{"formula": "Sc₇InN₈", "sg": "R3̄m, No. 166", "xc": "PBE", "atomic volume [Å^3/atom]": 11.7}
{"formula": "In5P4Sb", "sg": "R3m", "case": "-1% biaxial strain in the (11-20) plane", "xc": "PBEsol", "atomic volume [Å^3/atom]": 26.8}
{"formula": "CoAl3", "sg": "Pm-3m", "case": "-3% uniaxial strain along [111]", "xc": "MEAM (force field)", "atomic volume [Å^3/atom]": 13.6}
{"formula": "In₃Al₅P₈", "sg": "Cm, No. 8", "xc": "PBEsol", "atomic volume [Å^3/atom]": 22.1}
{"formula": "cubic PbHfO3", "sg": "Pm-3m", "case": "started as Pmmm", "xc": "PBE+rVV10L", "atomic volume [Å^3/atom]": 14.2, "observed": "PbHfO3 (Pbam): volume = 13.97 Å³/atom (diffraction)"}
{"formula": "Si₃GeO₈", "sg": "Immm, No. 71", "xc": "PBE", "atomic volume [Å^3/atom]": 8.5}
{"formula": "WMoSSe₃", "sg": "P3m1, No. 156", "case": "-1.6% uniaxial strain parallel to [112̄0]", "xc": "MACE-MPA-0+D3(BJ) (machine-learned potential)", "atomic volume [Å^3/atom]": 19.5}
{"formula": "WMo₃Se₈", "sg": "Pmm2, No. 25", "xc": "rev-vdW-DF2", "atomic volume [Å^3/atom]": 20.6}